DFT results

| formula | symmetry | case | functional | remark | result | experimental value |
|---|---|---|---|---|---|---|
| cubic trivanadium silicide | - | - | GGA-PBEsol | - | a-axis lattice constant 4.649 angstrom; ρ_calc 5.978 g cm⁻³; average nearest-neighbor distance ⟨dNN⟩ 2.393 angstrom | a = 4.725 Å (cubic, single crystal, 293 K, plastically deformed under 10%, 24.9 at% Si, Kossel X-ray diffraction), density = 5.74 g/cm³ (cubic, theoretical density) |
| Mo3WS8 | Pmm2 | - | GFN1-xTB (tight binding) | doubtful: it relaxed to a cell whose proportions differ from the given one's by over 8%; without LO-TO splitting | top zone-centre optical mode 429 cm⁻¹ | - |
| Ga5P3As2 | R3m | - | PET-OMat-S (machine-learned potential) | - | volume 22.0 Å^3/atom | - |
| HfMoN2 | P-3m1 | P-3m1 order with 8% unlike pairs | r²SCAN | - | volume 11.0 Å^3/atom | - |
| TlAlPAs | R3m | - | PET-OMat-S (machine-learned potential) | - | elastic stiffness constant C44 25.09 GPa; ν (Hill average) 0.287; isotropic aggregate VP 4.125 km/s; polycrystalline transverse sound velocity 2.253 km/s; θD^el 253.2 K | - |
| TiMo2CrB4 | Amm2 | biaxially strained by +2% in the (100) plane, cell otherwise fixed | GGA-PBEsol | - | theoretical Eg 0.00 eV | - |
| CsBrF | I4/mmm | +1.5% biaxial strain in the (001) plane | GGA-PBEsol | - | electron band mass 1.34 m_0 | - |
| Sn3Ge2C | P3m1 | -2.4% isotropic strain within the (0001) plane | optB88-vdW | - | volume 23.6 Å^3/atom | - |
| Si2O3H2 | R-3 | +1.2% [0001] uniaxial strain | rev-vdW-DF2 | - | E_strained − E_unstrained -0.019 meV/atom; uniaxial tensile stress (negative in compression) 0.178 GPa | - |
| Ti2CN | P4/mmm | +3% isotropic strain within the (001) plane | rSCAN | - | electronic DOS g(EF) 0.306 states/eV per atom; average Fermi velocity 6.371 10⁵ m/s | - |
| TiCu | R-3m | - | r²SCAN | - | ΔHf 0.15 eV/atom | TiCu (P4/nmm): formation enthalpy = -22.25 kJ/mol (calorimetry) |
| Zn2SeTe | Pm | - | PET-OMat-S (machine-learned potential) | - | volume 26.5 Å^3/atom | - |
| wurtzite beryllium selenide | P6_3mc | - | GW (G₀W₀@PBE) | - | theoretical Eg (direct) 5.291 eV | BeSe (zincblende, F-43m): smallest direct gap = 5.5 eV (direct gap at zone centre) |
| CaCu5-type LaCo5 | - | +1% [1-100] uniaxial strain | LDA | - | density of states within about 0.2 eV of the Fermi energy 1.746 states/eV per atom; spin polarisation of the electronic states near the Fermi level -68.72 %; maximum local spin moment 1.412 μB | unstrained LaCo5 (P6/mmm): ordered moment = 1.6 μB (for Co, 293 K, time-of-flight neutron powder diffraction) |
| t-tellurium | - | -0.8% [1-100] uniaxial strain | GGA-PBEsol | - | average strain perpendicular to the loading direction 0.219 % | - |
| hexagonal boron nitride | - | - | GW (G₀W₀@PBE) | - | theoretical Eg 5.11 eV | band gap = 5.8 eV (hexagonal (h-BN), reflection) |